- SrHfO3 (Pnma), +3.6% biaxial strain in the (001) plane, other dimensions held: PBEsol calculated min. direct gap 3.971 eV; vs observed: SrHfO3 (Pnma): band gap = 6.1 eV (film, spectroscopic ellipsometry)
- HfZrCN (P4/mmm): PBEsol (remark: without LO-TO splitting) highest phonon wavenumber at q = 0 (without LO–TO splitting) 549 cm⁻¹
- Pb₂TiSnO₆ (Fm-3m), -1% uniaxial strain parallel to [110]: PBE mean atomic volume 13.2 Å³/atom
- rubidium hexafluoroarsenate (RbAsF₆) (R-3), -0.8% uniaxial strain parallel to [0001]: HSE06@PBE calculated min. direct gap 7.666 eV
- GeSnS₂Se₂, isolated sheet: PBEsol ionization energy 5.79 eV
- PtSeTe (P3m1): PBE+D3(BJ) mean atomic volume 21.8 Å³/atom
- ZrSn₂S₆, isolated sheet: PBEsol electron affinity 5.67 eV
- Cr₂VAs₂I₂ (C2/m), biaxially strained by +2% in the (001) plane, cell otherwise fixed: PBEsol magnetic moment per atom 1.28 μB per atom